PBE+D3 gives KTP-type rubidium titanyl phosphate a compression modulus of 83 GPa. PBE predicts that urania (space group Fm-3m, No. 225) has a compression modulus of 200 GPa. As measured, UO2 (Fm-3m) has a bulk modulus of 207 GPa (uraninite, isothermal, static compression). MS2 gives potassium lead chloride (space group P21/c, No. 14) (remark: it relaxed far from the starting structure) a compression modulus of 24 GPa. LAK gives CaFeSi2O6 (space group C2/c, No. 15) a compression modulus of 122 GPa. Experimentally, CaFeSi2O6 (C2/c) has a bulk modulus of 118 GPa (single crystal, single-crystal X-ray P-V data to 9.97 GPa). vdW-DF-cx predicts that rock-salt YS (space group Fm-3m) has a compression modulus of 104 GPa. In the lab, it shows a bulk modulus of 93 GPa (powder, high-pressure energy-dispersive XRD). LAK predicts that zircon-type dysprosium vanadate has a compression modulus of 142 GPa. In the lab, DyVO4 (I41/amd) shows a bulk modulus of 140 GPa (from the elastic constants). r²SCAN0 predicts that tetragonal silver thiogallate has a compression modulus of 70 GPa. In the lab, it shows a bulk modulus of 67 GPa (chalcopyrite). vdW-DF-cx, Reuss's bound, as under hydrostatic pressure gives beta-gallium(II) sulfide (space group P63/mmc, No. 194) a compression modulus of 26 GPa. When GaS (P63/mmc) is measured, the bulk modulus is 37 GPa.